Simulation summary

With PBEsol, we obtain for ZnTeO4 (space group F-43m, cubic) a longitudinal wave velocity of the polycrystalline aggregate of 5.219 km s⁻¹, a transverse wave speed cT in a polycrystalline solid of 1.623 km s⁻¹ and an elastic-constant Debye temperature TD of 185.1 K. Calculations on rutile ferrous fluoride (+1.12% shear, axes [110] and [001]) with r2SCAN+rVV10 (remark: doubtful: it includes the strain energy of another functional's geometry) yield a total energy per atom referenced to zero strain of 0.165 meV per atom. Calculations on In3YN4 (space group Pm-3m, cubic) with LDA yield a crystal density of 7.971 g cm⁻³, an average nearest-neighbor distance of 2.336 Å, a unit-cell edge length a of 4.672 Å and an average distance from the In site to its 6 nearest neighbors of 2.336 Å. With PBE+D3, we obtain for Si7C4Ge3 (space group Cm, monoclinic) (uniaxial strain ε = +1.5% along [001]) an average volume per atom of 14.3 Å³ per atom. Calculations on Ga5Al3Se8 (space group P3m1) (-2% biaxial strain in the (0001) plane) with PBE+D3(BJ) yield a conduction-band effective mass of 0.52 m0. Calculations on Ga2Al2P3As (space group Pm, monoclinic) (uniaxial strain ∥ [100]: +1.6%, transverse dimensions constant) with LDA yield a calculated minimum direct band gap of 1.319 eV. With GFN1-xTB (tight binding), we obtain for WSSe (space group P-6m2, hexagonal) (under biaxial strain of -1.6% in the (0001) plane) a calculated minimum direct band gap of 2.035 eV. Measurements on WSSe (alloy, P63/mmc) find an optical gap of 1.77 eV (1 layer, micro-photoluminescence peak). Calculations on NiCu3 (space group Pm-3m) with PBE yield an average volume per atom of 11.7 Å³ per atom.